Crystal; Space group; System; Theory; V/N [Å³/atom]; experiment
MnC2O6; P21/c; no spin; PBE+D3(BJ); 13.8; MnC2O6 (C2/c): volume = 14.68 Å³/atom (diffraction)